Simulation summary

NbW2MoSe8 (P-6m2) by r2SCAN+rVV10 → density of electronic states g(E) within roughly 0.4 eV on either side of the Fermi level 0.203 states/eV per atom
ScNbO$_{4}$ (Cmmm, no. 65), +1.5% uniaxial strain along [100] by PBE → E$_{strain}$ 3.362 meV/atom, applied uniaxial stress (σ > 0 for tension) 5.984 GPa
PtPd (Imma, no. 74) by EAM (force field) → atomic volume 15 Å^3/atom
cubic Sr$_{2}$ZnMoO$_{6}$, at 7.5 GPa by PBE → lowest ω$_{opt}$(Γ) (< 0 if imaginary) -151.9 cm^-1
gray selenium (Se), -1.6% biaxial strain in the (10-10) plane by PBE+D3(BJ) → lowest ω$_{opt}$(Γ) (< 0 if imaginary) 131.1 cm^-1
ordered Mg$_{0.5}$Cd$_{0.5}$PbO$_{2}$ (Pm, no. 6), +5.4% shear strain between [001] and [010] by HSE06@PBE → calculated direct gap E$_{g}$,dir 3.104 eV
In$_{2}$GaAl$_{3}$P$_{6}$ (P3m1, no. 156), on the lattice of In2GaAl3As6 by PBE → bulk modulus B 41 GPa
scheelite-type LuVO$_{4}$ by MS2 → calculated VBM–CBM gap 2.8 eV [lab value: LuVO4 (I41/amd): band gap = 3.8 eV (single crystal)]
PtNi$_{3}$Si$_{4}$ (Pm, no. 6), +1.5% biaxial strain in the (001) plane, other dimensions held by PBE → density of electronic states g(E) within roughly 0.2 eV on either side of the Fermi level 0.290 states/eV per atom, E$_{strain}$ 6.980 meV/atom, direction-averaged in-plane stress σ$_{ip}$ (positive for tension) 5.471 GPa
SnGeBi$_{2}$Te$_{5}$ (R3m, no. 160) by AM05 (remark: doubtful: it includes the strain energy of another functional's geometry) → formation enthalpy -0.2 eV atom⁻¹
ordered WS$_{1.5}$Te$_{0.5}$ (P3m1, no. 156) by PBE+D3(BJ) → calculated VBM–CBM gap 0.5 eV
HfS$_{2}$, 2D sheet by r2SCAN → EA 5.1 eV
MoP (P-6m2), +2.4% biaxial strain in the (0001) plane, other dimensions held by optB88-vdW (remark: without LO-TO splitting) → highest-frequency Γ mode without LO–TO splitting 370 cm^-1 [lab value: unstrained MoP (P-6m2): highest zone-centre phonon = 409 cm⁻¹ (single crystal, Raman at room temperature)]
Fe$_{7}$Co (Pmmm, no. 47) by PET-OMat-S (machine-learned potential) → lowest ω$_{opt}$(Γ) (< 0 if imaginary) 70.58 cm^-1
NaCl, on the lattice of AgCl by PBEsol → bulk modulus B 38 GPa [lab value: unstrained NaCl (cubic, Fm-3m): bulk modulus = 24.7 GPa (from single-crystal elastic constants)]
ordered MoSe$_{0.5}$Te$_{1.5}$ (P3m1, no. 156), -1% uniaxial strain along [0001] by rVV10 → unit cell dimension a 3.540 Å, unit-cell edge length c 13.81 Å, calculated density 7.242 g/cm³, mean distance to the closest neighbouring atom 2.704 Å, min. Se–1NN distance 2.601 Å, longest Se bond length in the first coordination shell 2.601 Å